GW (G0W0 from PBE) predicts that InScAsCl in R3m has a calculated energy gap of 2.2 eV.
HSE06@PBE predicts that B1 lithium chloride (-2% biaxial strain in the (001) plane) has a calculated energy gap of 7.9 eV. As measured, unstrained LiCl (Fm-3m) has a band gap of 9.4 eV.
GGA-PBE gives LiGaSe₂ (lithium selenogallate) in R3m a calculated energy gap of 0.0 eV. In the lab, LiGaSe2 (Pna21) shows a band gap of 3.65 eV (single crystal, 298 K).
HSEsol predicts that MoSTe in R3m (-1.2% biaxial strain in the (0001) plane) has a calculated energy gap of 0.8 eV.